First-principles data

## TaVO5 (#10), P = 5 GPa
PBEsol results
volume: 11.9 Å³ per atom
expt.: TaVO5 (Pnma) at ambient pressure: volume = 16.19 Å³/atom (diffraction)